Computed values

crystal, symmetry, case, method, volume [Å³/atom], lab value
trigonal Pt2ZnGe2, P-3m1, P = 6 GPa, r2SCAN+D3(BJ), 15.9, -
orthorhombic CaFeIrGe2, F222, F222 atomic arrangement, r2SCAN, 17.6, -
tetragonal SrPtSn2Ge, I4mm, -, r2SCAN, 24.2, -
pyrite iridium diselenide, -, -, HSE12+SOC, 18.0, IrSe2 (Pnma): volume 19.35 Å³/atom (diffraction)
hexagonal AlB2 (aluminum diboride), P6/mmm, -1% axial strain in the [1-100] direction, HSE06, 8.4, -
tetragonal LuLiSn2, P4/nmm, -, WC, 22.4, -
rhombohedral SrAl2PbO6, R32, -, PBEsol, 10.7, -
monoclinic Y4In2O, P2_1/m, +1% biaxial strain parallel to (001), r2SCAN, 26.8, -